Simulation summary

| formula | symmetry | functional | remark | bulk modulus [GPa] | lab value |
|---|---|---|---|---|---|
| monoclinic ZnIn$_{2}$Se$_{3}$S | Cm | PBEsol | - | 40 | - |
| Zr3Ti3GaBi2 | P-62m | MACE-MPA-0 (machine-learned potential) | - | 115 | - |
| tetragonal Nb$_{2}$Rh$_{9}$Zn | P4/mmm | PET-OMat-S (machine-learned potential) | - | 221 | - |
| monoclinic BaSrTl$_{4}$O$_{4}$ | P2/m | r²SCAN+D3(BJ) | - | 38 | - |
| trigonal CdGeTeO$_{6}$ | P312 | MACE-MPA-0 (machine-learned potential) | - | 116 | - |
| hexagonal Co$_{5}$Cu | P$\bar{6}$m2 | MACE-MPA-0 (machine-learned potential) | - | 183 | - |
| monoclinic PbCd$_{2}$Se$_{3}$ | C2/c | PBEsol | - | 63 | - |
| monoclinic Cd$_{2}$SnGeP$_{2}$As$_{2}$ | C2 | PBEsol | - | 63 | - |
| KLi2AgI4 | Aem2 | HSE06 | - | 14 | - |
| La7Ac | Fm-3m | r2SCAN | - | 23 | - |
| tetragonal Ga$_{2}$GeS | I$\bar{4}$2d | MACE-MPA-0+D3(BJ) (machine-learned potential) | - | 65 | - |
| orthorhombic CrB$_{4}$ | Immm | HSE06 | - | 301 | CrB4 (Pnnm): bulk modulus 230 GPa (powder, high-pressure X-ray diffraction) |
| fcc NpH$_{2}$ | - | MACE-MPA-0 (machine-learned potential) | not the ground state | 56 | - |
| Ga7AlP4As4 | P3m1 | GFN1-xTB (tight binding) | - | 64 | - |
| monoclinic Zn$_{2}$Si$_{2}$P$_{3}$Sb | C2 | HISS | - | 87 | - |
| Sr4Sn2Sb3P | Cm | PET-OMat-S (machine-learned potential) | - | 30 | - |
| AlSe | Cm | vdW-DF2 | - | 26 | - |
| monoclinic Cd$_{4}$ZnSTeSe$_{3}$ | C2 | Stillinger-Weber (force field) | - | 56 | - |
| rhombohedral Hf$_{2}$Ta$_{2}$C$_{3}$ | R3m | PBEsol | - | 236 | - |
| monoclinic Fe$_{2}$Pd$_{2}$Ni$_{5}$ | C2/m | PET-OMat-S (machine-learned potential) | - | 175 | - |
| tetragonal Hf$_{3}$ZrIr$_{4}$Sb$_{4}$ | P$\bar{4}$2m | PBEsol | - | 154 | - |
| Ti6CuAl2 | P-62m | r2SCAN | - | 128 | - |
| monoclinic LaTl$_{5}$Te$_{4}$ | C2/m | PET-MAD-S 1.6 (machine-learned potential) | - | 20 | - |
| monoclinic Y$_{4}$Au$_{4}$Si$_{3}$Ge | Cm | PET-OMAD-S (machine-learned potential) | - | 96 | - |